Compound, Space group, Case, Theory, Volume [Å³ per atom], observed
monoclinic Sr2BiAlO5, No. 7, -, DFT-r2SCAN, 16.3, -
NaSr2CdSnBi, P3m1, -, r²SCAN+rVV10, 30.6, -
Ba2Ag4O3, Cmcm, -, DFT-r2SCAN, 20.0, -
Zr2AlSb2, Pmm2, no spin, r²SCAN+rVV10, 22.1, -
orthorhombic Ca3Y2P4, No. 63, -, DFT-r2SCAN, 25.4, -
Ga3O4, P21/c, -, DFT-r2SCAN, 14.4, -
trigonal Mg3InN3, No. 162, -, DFT-r2SCAN, 12.7, -
trigonal ordered In0.5Ga2.5N2, No. 156, -, DFT-r2SCAN, 13.5, -
monoclinic GaTiAsO6, No. 7, -, r²SCAN+rVV10, 9.7, -
monoclinic Mn3Al2Si, No. 12, -, DFT-r2SCAN, 13.2, -
cubic WCu, No. 227, -, DFT-r2SCAN, 14.3, -
monoclinic GaNbMoO7, No. 14, -, r²SCAN+rVV10, 11.2, -
triclinic TiW2O7, No. 2, -, HSE06+D3, 11.0, -
tetragonal Ti3CTe, No. 129, -, r²SCAN+rVV10, 15.3, -
trigonal CuPdTe3, No. 164, -, r²SCAN+rVV10, 24.3, -
γ-In2Se3, No. 169, -, r²SCAN+rVV10, 28.9, volume = 28.22 Å³/atom (diffraction)
monoclinic Zr2SnO5, No. 14, -, r²SCAN+rVV10, 13.1, -
monoclinic Cu2Mo2O5, No. 12, -, DFT-r2SCAN, 11.4, -
hexagonal ScHSe, No. 187, -, r²SCAN+rVV10, 13.8, -
monoclinic Ti2TaC, No. 11, -, DFT-r2SCAN, 14.5, -
MgHfMn2, P1, -, DFT-r2SCAN, 17.6, -
triclinic SrAlSbO4, No. 2, -, DFT-r2SCAN, 14.9, -
Pd5Te3, P321, -, r²SCAN+rVV10, 20.4, -
hexagonal Cu3FeRh4O9, No. 187, -, r²SCAN+U+rVV10, 11.5, -